DFT results

Ni₃Al₄ (space group C2/m, No. 12), +1% [001] uniaxial strain
functional: PBE
volume: 14 Å³ per atom

KCoO2 (space group I-4), +0.75% biaxial strain in the (001) plane
functional: PET-OMat-S (machine-learned potential)
volume: 16 Å³ per atom
lab value: unstrained KCoO2 (P4/nmm): volume = 14.36 Å³/atom (diffraction)

RuPtPdNi (space group Pmmm, No. 47), +4.5% [001]/[010] shear strain
functional: PW91
theoretical band gap: 0.0 eV

HfMnCo (space group Imma)
functional: SevenNet-0 (machine-learned potential)
remark: not the ground state
shear modulus (Hill average): 38.78 GPa
Young's modulus (Hill average): 106.6 GPa

Ru2CoNi (space group P-6m2)
functional: SevenNet-0 (machine-learned potential)
bulk modulus: 234 GPa

MgZn₂Se₃ (space group P3m1, No. 156)
functional: MACE-MPA-0 (machine-learned potential)
remark: without LO-TO splitting
highest zone-center phonon: 300 cm⁻¹

IrAgCd₄Al₂ (space group R3m, No. 160)
functional: PBEsol
volume: 19 Å³ per atom

NaAuTe (space group P63/mmc), +0.5% uniaxial strain along [0001]
functional: vdW-DF
volume: 28 Å³ per atom
lab value: unstrained NaAuTe (P63/mmc): volume = 25.54 Å³/atom (diffraction)

MgSnN₂ (space group P3m1, No. 156), under 10 GPa pressure
functional: PBEsol
lowest optical phonon at the zone centre (negative if imaginary): 118.5 cm⁻¹

SrPbNbTiO₆ (space group I-4, No. 82)
functional: PBEsol
density of states within about 0.2 eV of the Fermi level: 0.221 states/eV per atom

In₂AlSb₃ (space group Imm2, No. 44)
functional: PBEsol
transverse speed of sound in a polycrystal: 2.104 km/s
elastic Debye temperature: 218.5 K

FeCoNi (space group I4mm, No. 107), under 16 GPa pressure
functional: LDA
magnetic moment: 1.5 μB per atom
lab value: Fe0.333Co0.333Ni0.333 (alloy, Fm-3m) at ambient pressure: saturation moment per atom = 1.702 μB (5 K, SQUID magnetometry)

GeBiSbTe4, sheet, +2% uniaxial strain in its plane, at right angles to a shortest lattice vector
functional: PBE
lattice constant a: 4.307 Å
lattice constant b: 7.655 Å
mean distance to the nearest neighbour: 3.014 Å
height between the outermost atoms: 10.91 Å
shortest distance from Te to its first shell of neighbours: 2.984 Å
longest distance from Te to its first shell of neighbours: 3.266 Å

Co₂AgCu₂ (space group R-3m, No. 166)
functional: LDA
theoretical band gap: 0.0 eV

2H-LiNbS₂
functional: CHGNet 0.3.0 (machine-learned potential)
remark: without LO-TO splitting
highest zone-center phonon: 307 cm⁻¹

LiBiBr4, sheet, +1% biaxial strain in its plane
functional: GLLB-SC
electron effective mass: 0.45 electron masses